First-principles data

| Formula | Space group | System | measured | Functional | Remark | Volume per atom [Å³ per atom] |
|---|---|---|---|---|---|---|
| Hf2Si3C5 | I-4m2 | - | - | DFT (r2SCAN) | - | 12.4 |
| NaLiMgZrSe4 | P2/m | - | - | DFT-PBEsol | - | 21.4 |
| TiRh3 | Pm-3m | - | volume = 13.96 Å³/atom (diffraction) | hybrid DFT (HSE06) | - | 13.7 |
| HfPt2Se5Te | P3m1 | -0.75% (0001) biaxial strain | - | rVV10 | - | 23.9 |
| C6H10Cl4N4Sn | P-1 | - | - | r²SCAN+D3(BJ) | - | 13.4 |
| La12CoAuIn4 | P-62m | - | - | DFT (r2SCAN) | - | 31.5 |
| Nb7Pt | I4/mmm | - | - | GFN1-xTB (tight binding) | - | 18.4 |
| TiZr2CrN4 | R3m | - | - | hybrid DFT (HSE06) | - | 10.5 |
| AgCuHgSnSe4 | Aem2 | - | - | SevenNet-0 (machine-learned potential) | - | 27.6 |
| SrB2S4 | Cccm | - | SrB2S4 (R-3): volume = 21.93 Å³/atom (diffraction) | PET-MAD-S 1.6 (machine-learned potential) | - | 19.6 |
| high quartz (SiO2) | - | - | volume = 13.23 Å³/atom (diffraction) | SevenNet-0 (machine-learned potential) | - | 14.0 |
| I2Br | C2 | -1% uniaxial strain along [100] | - | HSE06+D3 | doubtful: it relaxed to a cell whose proportions differ from the given one's by over 8% | 45.3 |
| PdIn8 | I4/mmm | - | - | DFT-PBEsol | - | 23.8 |
| NbGe2 | I4/mmm | -1.5% (001) biaxial strain | - | DFT (r2SCAN) | - | 15.9 |
| CdHgSSe | Ima2 | - | - | DFT (LDA) | - | 26.4 |
| Pb2CGe | R3m | +0.75% strain applied along the [0001] axis | - | DFT-PBEsol | - | 24.8 |
| CaSnCd2O4 | P1 | - | - | MACE-MPA-0+D3(BJ) (machine-learned potential) | - | 16.6 |
| WO3 | Pbcn | +2.4% strain applied along the [001] axis | unstrained WO3 (P21/c): volume = 13.22 Å³/atom (diffraction) | hybrid DFT (HSE06) | - | 13.9 |
| MoIr2Co | Ama2 | +3% uniaxial strain along [100] | - | PET-OMat-S (machine-learned potential) | - | 14.0 |
| Ti8Fe6IrRh | I4/mmm | - | - | DFT (r2SCAN) | doubtful | 13.6 |
| K2PtCl6-type Rb2TeCl6 | - | - | volume = 29.66 Å³/atom (diffraction) | DFT (r2SCAN) | - | 30.2 |
| Mg2Y3 | P4/mmm | - | - | MEAM (force field) | - | 27.9 |
| PTeF3 | Pmn21 | at 8 GPa | - | PET-MAD-S 1.6+D3(BJ) (machine-learned potential) | - | 15.5 |
| CoSn2 | I4/mcm | - | volume = 18.42 Å³/atom (diffraction) | DFT-PBEsol | - | 17.7 |
| CoCu3 | Pm-3m | spin-parallel state | - | DFT-PBEsol | - | 11.1 |
| NbTaV2C4 | C2/m | - | - | PET-OMat-S (machine-learned potential) | - | 10.2 |
| Cr2N | Pbcn | - | Cr2N (P-31m): volume = 9.97 Å³/atom (diffraction) | DFT-PBEsol | - | 9.3 |
| AgNCO | P2_1/m | pressurized to 1.5 GPa | AgNCO (P21/m) at ambient pressure: volume = 14.89 Å³/atom (diffraction) | SevenNet-l3i5+D3(BJ) (machine-learned potential) | - | 13.5 |
| In2GaAl2Sb5 | I-4m2 | - | - | PET-OMAD-S (machine-learned potential) | - | 31.1 |
| LiNbRhIn | F-43m | - | - | r²SCAN0 | - | 15.4 |
| Ti3MoSi2 | P-3m1 | - | - | PET-OMat-S (machine-learned potential) | - | 14.9 |
| HfTi3Si2Ge2 | Pm | - | - | DFT (r2SCAN) | - | 15.9 |